{"formula": "magnesium silicide", "sg": "Fm3̄m", "case": "under biaxial strain of +3% in the (110) plane", "experimental value": "unstrained Mg2Si (Fm-3m): smallest direct gap = 2.17 eV", "xc": "B3LYP", "computed smallest direct gap [eV]": 2.447, "energy relative to the unstrained cell [meV/atom]": 14.94, "mean in-plane stress, positive in tension [GPa]": 3.507}
{"formula": "AlBN2", "sg": "Pmn21", "case": "at 8 GPa", "xc": "r2SCAN", "remark": "without LO-TO splitting", "highest zone-center phonon [cm⁻¹]": 1024}
{"formula": "eta-Ti3N2", "sg": "R-3m", "case": "at 10 GPa", "xc": "r2SCAN", "density of states within about 0.2 eV of the Fermi level [states/eV per atom]": 0.386}
{"formula": "ScB₃N₄", "sg": "Pm", "xc": "PET-MAD-S 1.6 (machine-learned potential)", "volume [Å³ per atom]": 8.2}
{"formula": "α-NbPd₃", "case": "(110)-plane biaxial strain: -1.5%, cell clamped out of plane", "xc": "r2SCAN+SOC", "density of states within about 0.2 eV of the Fermi level [states/eV per atom]": 0.437, "mean Fermi velocity [10⁵ m/s]": 4.844, "energy relative to the unstrained cell [meV/atom]": 11.28, "mean in-plane stress, positive in tension [GPa]": -8.242}
{"formula": "rhodium metal", "sg": "Fm3̄m", "experimental value": "band gap = 0 eV (a metal, no gap)", "xc": "HSE06", "computed band gap [eV]": 0.00}
{"formula": "Ga₃AlAs₂Sb₂", "sg": "Pmm2", "case": "using the Ga₃AlP₂Sb₂ cell parameters", "xc": "PBEsol", "remark": "without LO-TO splitting", "highest zone-center phonon [cm⁻¹]": 370}
{"formula": "Ti₃Ta₂NbC₆", "sg": "P3̄m1", "xc": "PBEsol", "remark": "without LO-TO splitting", "highest zone-center phonon [cm⁻¹]": 723}
{"formula": "Bi₄S₄ICl₃", "sg": "P3m1", "xc": "r2SCAN+D4", "remark": "doubtful: it includes the strain energy of another functional's geometry", "energy of mixing from BiSCl and BiSI in the P3m1 structure [meV/atom]": 3.696}
{"formula": "1T-tin diselenide", "sg": "P3̄m1", "case": "applied [112̄0]–[0001] shear of +2.25%", "xc": "LDA", "energy relative to the unstrained cell [meV/atom]": 0.423, "shear stress [GPa]": 0.230}
{"formula": "ZrZn₅", "sg": "P2/m", "xc": "r2SCAN", "volume [Å³ per atom]": 15.6}
{"formula": "Fr₂PdH₆", "sg": "Fm3̄m", "case": "pressure: 1 GPa", "xc": "r2SCAN", "remark": "without LO-TO splitting", "highest zone-center phonon [cm⁻¹]": 1971}
{"formula": "Ba₂YPdO₆", "sg": "Fm3̄m", "xc": "vdW-DF3-opt1", "density of states within about 0.2 eV of the Fermi level [states/eV per atom]": 0.824}
{"formula": "Y₆TeS₁₂", "sg": "R3̄", "xc": "r2SCAN", "volume [Å³ per atom]": 23.9}
{"formula": "Pd₄CuIn₃", "sg": "P4/mmm", "xc": "PBEsol", "formation energy [eV per atom]": -0.44}
{"formula": "Ni₅Ag₃", "sg": "Cmmm", "case": "using the Pd₅Ag₃ cell parameters", "xc": "PBEsol", "remark": "without LO-TO splitting", "highest zone-center phonon [cm⁻¹]": 169}
{"formula": "Ba₃P₂O₂Se₆", "sg": "P3̄m1", "xc": "PBEsol", "elastic constant C33 [GPa]": 91.32, "elastic constant C44 [GPa]": 15.48, "Poisson's ratio (Hill average)": 0.333, "longitudinal speed of sound in a polycrystal [km/s]": 3.184, "transverse speed of sound in a polycrystal [km/s]": 1.591, "elastic Debye temperature [K]": 177.8}
{"formula": "AlVO4", "sg": "F-43m", "xc": "PBEsol", "remark": "doubtful", "hole mass (harmonic mean over directions) [m_e]": 1.808}
{"formula": "GaAlN2", "sg": "Pmmn", "case": "at 8 GPa", "xc": "PBEsol", "lowest optical phonon at the zone centre (negative if imaginary) [cm⁻¹]": 163.5, "mean lattice thermal conductivity at 300 K [W/(m K)]": 24.38, "mean lattice thermal conductivity at 300 K with a single isotope of each element [W/(m K)]": 24.56}
{"formula": "Rb4Se3S", "sg": "P3m1", "xc": "MS2", "computed band gap [eV]": 1.69}
{"formula": "SrCuSF", "sg": "P4/nmm", "xc": "r2SCAN", "remark": "without LO-TO splitting", "highest zone-center phonon [cm⁻¹]": 328}
{"formula": "ScCuPb", "sg": "F4̄3m", "case": "using the ScAuPb cell parameters", "xc": "PBEsol", "lowest optical phonon at the zone centre (negative if imaginary) [cm⁻¹]": 126.5}
{"formula": "Cd₂Hg₃STe₄", "sg": "Cm", "xc": "HSE06", "formation energy [eV per atom]": -0.40}
{"formula": "Ti₂Nb₂SeS", "sg": "Imma", "xc": "r2SCAN+SOC", "remark": "doubtful: it includes the strain energy of another functional's geometry", "formation energy [eV per atom]": -0.94}